DFT results

In experiments on unstrained O3W (P4/nmm), the volume is 13.83 Å³/atom (diffraction). Calculations on O3W in P4/nmm (biaxially strained by -2.4% in the (100) plane) with PBEsol yield a cell volume per atom of 13.5 Å^3/atom.
Calculations on BiMg2N in R-3m with HSE06 yield a heat of formation of -0.54 eV/atom.
With HSE06+D3(BJ), we obtain for At6F3LaLu2 in Cm a lowest ω_opt(Γ) (< 0 if imaginary) of 52.08 cm-1.
With MACE-MPA-0 (machine-learned potential), we obtain for IrO6RhSr in P312 a Voigt–Reuss–Hill shear modulus of 30.34 GPa, an aggregate Young's modulus Y (VRH) of 80.80 GPa, an elastic stiffness coefficient c11 of 160.3 GPa, an elastic stiffness coefficient c12 of 83.01 GPa, an elastic stiffness coefficient c13 of 51.38 GPa and an elastic stiffness coefficient c33 of 84.30 GPa.
Calculations on IrRhW2 in Pmm2 with PET-OMat-S (machine-learned potential) yield a heat of formation of -0.25 eV/atom.
With r2SCAN, we obtain for Al3GaSe6 in Cm an ε(0) of 7.1.
Calculations on ZrNiCuAl in F-43m with WC yield a heat of formation of -0.52 eV/atom.
With PBEsol, we obtain for Ag4Al5Ni in P4/mmm a cell volume per atom of 15.2 Å^3/atom.
Calculations on AlAuS2 in R-3m (biaxially strained by +2% in the (0001) plane) with HSE06 yield a calculated VBM–CBM gap of 2.57 eV.
With PET-MAD-S 1.6 (machine-learned potential), we obtain for CdI6RhTl in P312 an elastic stiffness coefficient c44 of 7.10 GPa, a Voigt-Reuss-Hill Poisson ratio ν_VRH of 0.316, a polycrystalline longitudinal elastic wave velocity v_l of 2.010 km/s, a polycrystalline transverse sound velocity of 1.043 km/s and a Debye temperature (elastic) of 101.8 K.
When InN (F-43m) is measured, the highest zone-centre phonon is 457 cm⁻¹ (film, Raman scattering). Calculations on rock-salt InN in Fm-3m with GFN1-xTB (tight binding) (remark: without LO-TO splitting) yield a highest-frequency Γ mode without LO–TO splitting of 256 cm-1.
With PBEsol, we obtain for As4Ca4Hg3Zn in P1 (remark: doubtful) an ε(0) of 24.7.